Computed values

trigonal Cd4HgZnTe6 (cadmium mercury zinc telluride) (P3m1, No. 156) / DFT-HSE06 (remark: without LO-TO splitting) / highest zone-center phonon frequency: 180 cm⁻¹
rhombohedral NaAg2InCl6 (sodium silver indium chloride) (R3, No. 146), -4.5% biaxial strain in the (0001) plane, other dimensions held / DFT-r2SCAN / static dielectric constant: 7
NaCu3SSe (P3m1) / PET-OMAD-S (machine-learned potential) / shear modulus (Hill average): 10.67 GPa / Young's modulus (Hill average): 27.20 GPa / elastic constant C11: 48.20 GPa / elastic constant C12: 22.97 GPa / elastic constant C13: 13.66 GPa / elastic constant C33: 16.79 GPa
orthorhombic ordered Zn0.25Hg0.75S (Amm2, No. 38) / DFT-r2SCAN / density: 6.804 g/cm³ / mean distance to the nearest neighbour: 2.452 Å / lattice constant a: 4.073 Å / lattice constant b: 8.197 Å / lattice constant c: 11.63 Å / mean distance from the S site to its 4 nearest neighbours: 2.511 Å
rhombohedral intermetallic La4Mg3Ga (R-3m, No. 166), at 3 GPa / vdW-DF2 / density of states within about 0.2 eV of the Fermi level: 1.008 states/eV per atom
rhombohedral Ca2AuO2I (R-3m, No. 166) / DFT-HSE06 / calculated band gap: 3.1 eV
trigonal Cs2AgRhCl6 (cesium silver rhodium chloride) (P-3m1, No. 164) / DFT-PBEsol / elastic Debye temperature: 120.8 K
ZrNi4Sn (F-43m) / BEEF-vdW / density of states within about 0.2 eV of the Fermi level: 1.098 states/eV per atom
monoclinic Sr2P2O2S3 (C2/m, No. 12) / DFT-r2SCAN / lowest optical phonon at the zone centre (negative if imaginary): -271.1 cm⁻¹ / mean electronic relative permittivity: 9.504 / long-wavelength refractive index (mean over directions): 3.083
cubic NaPbSb (sodium lead antimonide) (F-43m, No. 216) / DFT-PBEsol / lowest optical phonon at the zone centre (negative if imaginary): 93.30 cm⁻¹
hexagonal Zr4AlB7 (zirconium aluminum boride) (P-6m2, No. 187) / DFT-HSE06 (remark: doubtful: the cell and its end members may not have kept one structure) / energy of mixing from ZrB2 and ZrAl2 in the P6/mmm structure: 165.9 meV/atom
L10 FePt (P4/mmm), +3% uniaxial strain along [100] / r2SCAN-L (remark: doubtful) / energy relative to the unstrained cell: 8.241 meV/atom
monoclinic BiSb3Te4S2 (Pm, No. 6) / HSE06+D3(BJ) / calculated band gap: 0.2 eV
tetragonal Al4SnAs2Se (I-42m, No. 121) / DFT-HSE06 / formation energy: -0.4 eV per atom
orthorhombic intermetallic TaVNbRu (Imma, No. 74) / PET-OMAD-S (machine-learned potential) / bulk modulus: 207 GPa
orthorhombic IrGaS (iridium gallium sulfide) (Pmn2_1, No. 31) / DFT-r2SCAN / formation energy: -0.5 eV per atom
monoclinic Ba2BiSbO2Te3 (Cm, No. 8) / r2SCAN-L (remark: doubtful) / hole mass (harmonic mean over directions): 0.321 m_e
orthorhombic strontium zirconate (Imma, No. 74) / DFT-HSE06 / calculated band gap: 5.2 eV
rhombohedral BaSbO3 (R3, No. 146) / DFT-HSE06 / calculated smallest direct gap: 3.742 eV [lab value: BaSbO3 (breathing-distorted cubic perovskite, Fm-3m): smallest direct gap 2.54 eV (powder, 300 K, diffuse reflectance spectroscopy)]
trigonal Zr4V2C3 (zirconium vanadium carbide) (P31m, No. 157) / mBEEF / volume: 15 Å³ per atom
tetragonal BeHg2Zn2Se5 (beryllium mercury zinc selenide) (I-4m2, No. 119) / vdW-DF-cx / formation energy: -0.4 eV per atom
rhombohedral Bi3GaSe6 (bismuth gallium selenide) (R3m, No. 160) / DFT (LDA) / volume: 25 Å³ per atom
monoclinic Ca2ZnCd3Ga2Al2 (C2, No. 5) / DFT-PBEsol / density of states within about 0.4 eV of the Fermi level: 0.347 states/eV per atom / shear modulus (Hill average): 29.70 GPa / Young's modulus (Hill average): 76.53 GPa / highest zone-centre vibration of the computed cell: 264.7 cm⁻¹ / energy of mixing from CaZn2GaAl and CaCd2GaAl in the Imm2 structure: 5.389 meV/atom / Poisson's ratio (Hill average): 0.288
trigonal Zr3S4Te2 (P-3m1, No. 164), at 6 GPa / r2SCAN+rVV10 / lattice constant a: 3.662 Å / lattice constant c: 17.41 Å / density: 5.397 g/cm³ / mean distance to the nearest neighbour: 2.603 Å / shortest distance from Te to its first shell of neighbours: 2.865 Å / longest distance from Te to its first shell of neighbours: 2.865 Å